Crystal	Space group	Case	expt.	Method	Remark	Calculated least direct gap [eV]
tetragonal barium copper sulfide fluoride (BaCuSF)	P4/nmm, #129	geometry optimized with r2SCAN	band gap 3.2 eV (optical measurement)	PBE0	-	3.47
triclinic Tl4Nb2S11	P-1, #2	cell and ions relaxed in r2SCAN+rVV10	-	HISS	-	2.20
KBaB5O9	P21/c	on the r2SCAN structure	-	r2SCANh	-	6.51
orthorhombic CsYHgSe3	Cmcm, #63	cell and ions relaxed in r2SCAN+rVV10	band gap 2.54 eV (single crystal, (001) face, single-crystal optical absorption)	G0W0 from PBE	-	2.58
CuFeSe2	P-42m	on the r2SCAN structure	-	r2SCAN0	-	2.50
2H-MoSe2	P63/mmc	on the r2SCAN+rVV10 structure	smallest direct gap 1.69 eV (2H, single crystal, 77 K, A exciton series limit, E perpendicular to c, exciton absorption series)	GLLB-SC	-	1.78
orthorhombic zinc monoantimonide	-	-	-	HSE06+D3	-	1.14
cubic barium difluoride	Fm-3m, #225	-	smallest direct gap 11.0 eV (far-UV reflectance)	r2SCAN+D4	-	7.54
8H hexagonal perovskite LiBa4Ta3O12	-	-	-	RPBE	-	3.26
monoclinic Gd(NO3)(OH)2	P21, #4	cell and ions relaxed in r2SCAN+rVV10	-	PBE0	-	6.38
inverse spinel magnesium ferrite	Imma, #74	r2SCAN+U relaxed structure	-	G0W0 from r2SCAN	-	2.85
monoclinic K3Cr2P3S12	P21/c, #14	-	-	B3LYP	it relaxed far from the starting structure	3.32